DFT results

| compound | space group | functional | remark | result | expt. |
|---|---|---|---|---|---|
| Sr16MnCr7Sb8O48 | I4/m | HSE06 | - | site magnetic moment (max.) 3.33 μB; net magnetization 0.01 T; energy of the lowest non-ferromagnetic order relative to the ferromagnetic state -1 meV per magnetic atom | - |
| Ru7Co | P-6m2 | r²SCAN | - | site magnetic moment (max.) 1.44 μB; net magnetization 0.00 T; magnitude of the spin polarisation of the Fermi-level density of states 0.00 %; energy of the lowest non-ferromagnetic order relative to the ferromagnetic state -39 meV per magnetic atom | - |
| Co11Ti2 | R-3m | r²SCAN | - | site magnetic moment (max.) 1.98 μB; net magnetization 1.25 T; magnitude of the spin polarisation of the Fermi-level density of states 48 % | - |
| Ge15TaTe8Se8 | P1 | r²SCAN | - | site magnetic moment (max.) 1.27 μB; net magnetization 0.00 T; energy of the lowest non-ferromagnetic order relative to the ferromagnetic state -10 meV per magnetic atom | - |
| Sr8Zr7RuO24 | P-1 | r2SCAN0 | the magnetic order is undecided | site magnetic moment (max.) 1.21 μB; net magnetization 0.04 T; energy of the lowest non-ferromagnetic order relative to the ferromagnetic state 0.0 meV per magnetic atom | - |
| Y3H2 | P-3m1 | r2SCAN+rVV10 | - | site magnetic moment (max.) 0.42 μB; net magnetization 0.00 T; magnitude of the spin polarisation of the Fermi-level density of states 0.00 %; energy of the lowest non-ferromagnetic order relative to the ferromagnetic state -45 meV per magnetic atom | - |
| Nb4Cu8Y3PbSr8O32 | Immm | r²SCAN | - | site magnetic moment (max.) 0.40 μB; net magnetization 0.00 T; magnitude of the spin polarisation of the Fermi-level density of states 0.00 % | - |
| Mn2CrSbO6 | P21/c | r2SCAN+U | - | site magnetic moment (max.) 4.21 μB; net magnetization 0.00 T; energy of the lowest non-ferromagnetic order relative to the ferromagnetic state -20 meV per magnetic atom | ordered moment = 4.8 μB (for Mn, 2 K, neutron powder diffraction) |
| Fe3Ni12Rh | P4/mmm | r²SCAN | - | site magnetic moment (max.) 3.20 μB; net magnetization 1.28 T; magnitude of the spin polarisation of the Fermi-level density of states 63 %; energy of the lowest non-ferromagnetic order relative to the ferromagnetic state 21 meV per magnetic atom | - |
| Zn15PtO16 | Cm | PBEsol | - | site magnetic moment (max.) 0.63 μB; net magnetization 0.00 T; energy of the lowest non-ferromagnetic order relative to the ferromagnetic state -21 meV per magnetic atom | - |
| Ca16N8TeF7 | P-1 | HSE06 | the magnetic order is undecided | site magnetic moment (max.) 0.42 μB; net magnetization 0.02 T; energy of the lowest non-ferromagnetic order relative to the ferromagnetic state 0.0 meV per magnetic atom | - |
| CdVO3 | Pnma | r²SCAN | the magnetic order is undecided | site magnetic moment (max.) 0.71 μB; net magnetization 0.17 T; energy of the lowest non-ferromagnetic order relative to the ferromagnetic state 1 meV per magnetic atom | net moment = 0.2 μB/atom (roughly, at 2 K, by SQUID magnetometry, on a polycrystal) |
| Fe5Si2B | I4/mcm | r²SCAN | - | site magnetic moment (max.) 2.34 μB; net magnetization 0.00 T; magnitude of the spin polarisation of the Fermi-level density of states 0.00 %; energy of the lowest non-ferromagnetic order relative to the ferromagnetic state -5 meV per magnetic atom | - |
| Co6Sr7O19 | P2/c | r²SCAN | the magnetic order is undecided | site magnetic moment (max.) 0.83 μB; net magnetization 0.18 T | - |
| CrNi4Li3O8 | C2/m | r2SCAN+U | - | site magnetic moment (max.) 2.00 μB; net magnetization 0.42 T; magnitude of the spin polarisation of the Fermi-level density of states 100 %; energy of the lowest non-ferromagnetic order relative to the ferromagnetic state -24 meV per magnetic atom | - |
| Mn3Hf | P3m1 | r²SCAN | - | site magnetic moment (max.) 3.97 μB; net magnetization 0.00 T; magnitude of the spin polarisation of the Fermi-level density of states 0.00 %; energy of the lowest non-ferromagnetic order relative to the ferromagnetic state -219 meV per magnetic atom | - |
| Pb8Ge7MoF48 | P-1 | PBE0 | the magnetic order is undecided | site magnetic moment (max.) 1.09 μB; net magnetization 0.02 T | - |
| FeMn7 | P4/mmm | r²SCAN | - | site magnetic moment (max.) 3.72 μB; net magnetization 0.54 T; magnitude of the spin polarisation of the Fermi-level density of states 15 % | - |
| MoPa3Li12Se16 | P1 | r²SCAN | the magnetic order is undecided | site magnetic moment (max.) 0.71 μB; net magnetization 0.02 T; energy of the lowest non-ferromagnetic order relative to the ferromagnetic state 0.0 meV per magnetic atom | - |
| Sr7CuZr8B16O48 | P1 | r2SCAN0 | the magnetic order is undecided | site magnetic moment (max.) 0.84 μB; net magnetization 0.01 T | - |
| Co3GdB2 | P6/mmm | r²SCAN | the magnetic order is undecided | site magnetic moment (max.) 7.04 μB; net magnetization 0.00 T; magnitude of the spin polarisation of the Fermi-level density of states 0.00 % | saturation moment per atom = 1.15 μB |
| VLa16Si11 | P-4 | r²SCAN | the magnetic order is undecided | site magnetic moment (max.) 3.49 μB; net magnetization 0.10 T; magnitude of the spin polarisation of the Fermi-level density of states 56 %; energy of the lowest non-ferromagnetic order relative to the ferromagnetic state -8 meV per magnetic atom | - |
| AlCu2Sc6 | Immm | r2SCAN+rVV10 | the magnetic order is undecided | site magnetic moment (max.) 0.06 μB; net magnetization 0.03 T; magnitude of the spin polarisation of the Fermi-level density of states 6 %; energy of the lowest non-ferromagnetic order relative to the ferromagnetic state 1 meV per magnetic atom | - |
| Mn5Al2Si | I4/mmm | r²SCAN | - | site magnetic moment (max.) 3.54 μB; net magnetization 0.00 T; magnitude of the spin polarisation of the Fermi-level density of states 0.00 %; energy of the lowest non-ferromagnetic order relative to the ferromagnetic state -90 meV per magnetic atom | - |
| spinel Rh2MnO4 | - | r2SCAN+U | - | site magnetic moment (max.) 4.04 μB; net magnetization 0.00 T; energy of the lowest non-ferromagnetic order relative to the ferromagnetic state -10 meV per magnetic atom | - |
| Ba16Co15FeO48 | P1 | r2SCAN+U | the magnetic order is undecided | site magnetic moment (max.) 2.57 μB; net magnetization 0.01 T; energy of the lowest non-ferromagnetic order relative to the ferromagnetic state -4 meV per magnetic atom | - |
| AgCo4Sc5 | P4/mmm | r2SCAN+rVV10 | - | site magnetic moment (max.) 1.24 μB; net magnetization 0.00 T; magnitude of the spin polarisation of the Fermi-level density of states 0.00 %; energy of the lowest non-ferromagnetic order relative to the ferromagnetic state -11 meV per magnetic atom | - |
| MoSi31 | Cm | r²SCAN | the magnetic order is undecided | site magnetic moment (max.) 1.25 μB; net magnetization 0.04 T; energy of the lowest non-ferromagnetic order relative to the ferromagnetic state -2 meV per magnetic atom | - |
| MnHf24Ge15 | Imm2 | r²SCAN | - | site magnetic moment (max.) 3.29 μB; net magnetization 0.04 T; magnitude of the spin polarisation of the Fermi-level density of states 3 %; energy of the lowest non-ferromagnetic order relative to the ferromagnetic state 5 meV per magnetic atom | - |
| braunite (Mn7SiO12) | - | r2SCAN+U | - | site magnetic moment (max.) 4.21 μB; net magnetization 1.61 T; energy of the lowest non-ferromagnetic order relative to the ferromagnetic state 17 meV per magnetic atom | - |
| Al3Mn4V2 | I4/mmm | r²SCAN | - | site magnetic moment (max.) 3.32 μB; net magnetization 0.00 T; magnitude of the spin polarisation of the Fermi-level density of states 0.00 %; energy of the lowest non-ferromagnetic order relative to the ferromagnetic state -61 meV per magnetic atom | - |
| Ti2AlO5 | Cmcm | r2SCANh | - | site magnetic moment (max.) 0.31 μB; net magnetization 0.00 T; energy of the lowest non-ferromagnetic order relative to the ferromagnetic state -2 meV per magnetic atom | - |